First-principles data

Within r²SCAN+rVV10, tetragonal BiOBr [P4/nmm] is found to have a volume of 20.9 Å3/atom. As measured, it has a volume of 20.64 Å³/atom (diffraction).
Pb7NiTi8O24 [Pm] was studied in B3LYP, where its ΔH$_{f}$ equals -2.52 eV atom⁻¹.
Within r2SCAN, the (100) surface of BaAg2Hg2O4 [P4/nbm] (remark: may be polar) is found to have a surface formation energy of 1.05 J/m^2.
Within DD-r²SCANH with spin-orbit coupling, CuSi$_{2}$P$_{3}$ [Cc] is found to have a computed energy gap of 0.90 eV.
a (112)-oriented HfAl$_{2}$Ge surface [I4/mmm] was studied in r²SCAN+rVV10, where its surface formation energy equals 1.30 J/m^2.
The (112) surface of SrAg2Sn2 [I4/mmm] was studied in r2SCAN, where its work function φ equals 4.14 eV.
Sn$_{4}$SbTe$_{7}$ [P-3m1] was studied in vdW-DF3-opt2, where its ΔH$_{f}$ equals -0.20 eV atom⁻¹.
a (301)-oriented LaTi$_{7}$Ta$_{8}$C$_{16}$ surface [P-1] was studied in PBEsol, where its work function φ equals 3.49 eV.